DFT results

Cd3PbS2Se2 in Pm was studied in PET-OMat-S (machine-learned potential) (remark: without LO-TO splitting), where its top zone-centre optical mode equals 263 cm-1.
Within DFT-LDA, Sn$_{4}$Si$_{4}$C$_{5}$Ge$_{3}$ in P3m1 (at 6 GPa) is found to have a density of states within about 0.4 eV of the Fermi energy of 0.170 states/eV per atom.
Within GGA-PBEsol, wurtzite SiGe in P63mc (-0.8% biaxial strain in the (0001) plane) is found to have an a of 3.869 angstrom, a c of 6.456 angstrom, a crystal density of 3.997 g cm⁻³, a mean nearest-neighbour distance of 2.380 angstrom, a shortest center-to-vertex distance in the Ge coordination polyhedron of 2.380 angstrom and a longest Ge bond length in the first coordination shell of 2.406 angstrom.
HfGeSi2O8 in I-4m2 was studied in r2SCAN meta-GGA, where its m$_{e}$* equals 0.41 m0.
NbBiLi$_{2}$O$_{6}$ in Amm2 (+1.5% uniaxial strain along [010]) was studied in LAK, where its calculated minimum vertical band gap equals 0.869 eV.
Within GGA-PBEsol, HgMgO$_{2}$ in P3m1 is found to have a crystal density of 7.379 g cm⁻³, a mean nearest-neighbour distance of 2.033 angstrom, an a of 3.380 angstrom, a c of 5.842 angstrom and an average nearest-neighbor distance at the 4-coordinate Hg site of 2.246 angstrom.
Within r2SCAN meta-GGA, VRb$_{3}$F$_{7}$ in P4/mbm is found to have a largest atomic spin magnetic moment of 0.960 μB.
cubic tungsten trioxide (+1% biaxial strain in the (001) plane) was studied in r2SCAN meta-GGA, where its lowest Γ-point phonon frequency excluding acoustic modes (imaginary reported as negative) equals -322.3 cm-1.
An atomically thin sheet of TiSSe (+2.4% biaxial strain in its plane) was studied in DFT-LDA (remark: doubtful), where its work function φ equals 5.62 eV.
Experimentally, SrHfO3 (Pnma) has a band gap of 6.1 eV (film, spectroscopic ellipsometry). cubic strontium hafnate was studied in GW (G₀W₀@PBE), where its calculated minimum vertical band gap equals 5.951 eV.
Within PET-OMAD-S (machine-learned potential), bismuth monotelluride (BiTe) in Fm$\bar{3}$m (+0.5% biaxial strain in the (110) plane) is found to have an energy relative to the unstrained structure of 0.147 meV atom⁻¹ and an average in-plane normal stress (+ tensile, − compressive) of 0.149 GPa.
Within GGA-PBEsol, NaCl-type cadmium selenide is found to have a density of states within about 0.2 eV of the Fermi energy of 0.312 states/eV per atom and a mean Fermi velocity ⟨v$_{F}$⟩ of 4.260 10⁵ m/s.
Al$_{2}$Ga$_{2}$AsSb$_{3}$ in Pm was studied in GGA-PBEsol, where its enthalpy of formation equals -0.14 eV atom⁻¹.
Zn$_{3}$MgF$_{8}$ in Immm was studied in MACE-MPA-0 (machine-learned potential), where its bulk modulus B$_{0}$ equals 93 GPa.
cesium sodium yttrium chloride (Cs$_{2}$NaYCl$_{6}$) in P4/mmm (at 8 GPa) was studied in GGA-PBEsol (remark: doubtful), where its direction-averaged hole mass m$_{h}$ (harmonic mean) equals 2.273 m0.
AlSc$_{5}$N$_{6}$ in P2/m was studied in MACE-MPA-0 (machine-learned potential), where its volume equals 11.0 Å³/atom.
When unstrained TiO2 (anatase, I41/amd) is measured, the band gap is 3.26 eV. Within PBE+U, titanium dioxide (TiO$_{2}$) in P4$_{2}$/nmc (on the lattice of HfO2) is found to have a calculated E$_{gap}$ of 2.10 eV.
As measured, ZrO2 (phase not stated) has a band gap of 5.8 eV (gate oxide). ferroelectric orthorhombic zirconia (-2% biaxial strain in the (001) plane) was studied in r2SCAN meta-GGA, where its calculated E$_{gap}$ equals 4.35 eV.
HfTi3Si2Ge2 in Pm (-2.25% biaxial strain in the (001) plane) was studied in r²SCAN+rVV10, where its density of states within about 0.2 eV of the Fermi energy equals 0.305 states/eV per atom.
HfSiC$_{2}$ in P6$_{3}$mc was studied in RPBE (remark: doubtful: it includes the strain energy of another functional's geometry), where its enthalpy of formation equals -0.06 eV atom⁻¹.
Within MACE-MPA-0 (machine-learned potential), Pb$_{3}$Ca in Pm$\bar{3}$m is found to have a longitudinal wave velocity of the polycrystalline aggregate of 2.476 km s⁻¹, a S-wave velocity of the polycrystalline material of 1.283 km s⁻¹ and a Debye temperature (elastic) of 137.1 K.
Within GGA-PBE, AlInSb$_{2}$ in R3m (at 8 GPa) is found to have a volume of 28.8 Å³/atom.
Within GGA-PBE, Hg$_{3}$Mg$_{4}$O$_{7}$ in R$\bar{3}$m is found to have a crystal density of 8.152 g cm⁻³, a mean nearest-neighbour distance of 2.251 angstrom, an a of 3.155 angstrom, a c of 57.49 angstrom and an average nearest-neighbor distance at the 6-coordinate Hg site of 2.434 angstrom.
Within Stillinger-Weber (force field), Cd$_{3}$TeS$_{2}$ in Cmc2$_{1}$ (+3.6% uniaxial strain along [100]) is found to have an energy relative to the unstrained structure of 8.791 meV atom⁻¹ and an applied uniaxial stress (σ > 0 for tension) of 2.804 GPa.